PBE gives Si2N2O (space group Cmc21) (-2% uniaxial strain along [100]) a maximum first-shell bond length around silicon of 1.739 angstrom and a mean transverse strain ε_trans of 0.432 %.
PET-OMAD-S (machine-learned potential) gives InYAl2N4 (space group P-42m) (+1% biaxial strain in the (110) plane) an E(ε) − E(0) of 2.313 meV per atom and an average in-plane normal stress (+ tensile, − compressive) of 2.791 GPa.
LDA predicts that zinc blende ZnTe has a calculated minimum vertical band gap of 0.841 eV. As measured, it has a band gap of 2.25 eV (cubic, 300 K).
PBEsol gives wurtzite BP a calculated minimum vertical band gap of 2.692 eV. In experiments on BP (F-43m), the smallest direct gap is 4.25 eV (film, photo- and electroreflectance).
r2SCAN gives Ta2O5 (space group Pmmn) (remark: doubtful: it includes the strain energy of another functional's geometry) an E_form of -3.10 eV/atom. Experimentally, Ta2O5 (β, orthorhombic) has a formation enthalpy of -2047.3 kJ/mol.
PBE gives strontium cobalt phosphide (SrCo₉P₅) (space group P6₃/mmc) a cell volume per atom of 12.7 A^3/atom.
HSE06 gives Ga2AlN3 (space group Immm) a calculated Eg of 2.68 eV. Measurements on Ga2AlN3 (alloy, P63mc) find a band gap of 4.09 eV (film, photoluminescence peak).
PBE gives potassium lanthanum zirconium oxide (KLaZr₂O₆) (space group I-42m) (+1.6% equibiaxial strain in (001)) an average electron effective mass of 1.42 mₑ.
CHGNet 0.3.0 (machine-learned potential) gives TaTiN2 (space group P4/mmm) (+2.4% biaxial strain in the (001) plane, other dimensions held) an E(ε) − E(0) of 17.87 meV per atom and an average in-plane normal stress (+ tensile, − compressive) of 11.62 GPa.
r2SCAN predicts that Ni₃Li₄TeO₈ (space group R-3m) has a largest local magnetic moment (spin contribution) of 1.650 Bohr magnetons.
PBE gives BaSb₂O₆ (space group P-31m) (-1.2% equibiaxial strain in (0001)) a perpendicular strain ε⊥ along the (0001) normal of 1.058 %.
MACE-MPA-0 (machine-learned potential) predicts that ordered AgCl₀.₈Br₀.₂ (space group C2/m) (-3% equibiaxial strain in (001)) has an E(ε) − E(0) of 4.075 meV per atom and an average in-plane normal stress (+ tensile, − compressive) of -0.971 GPa.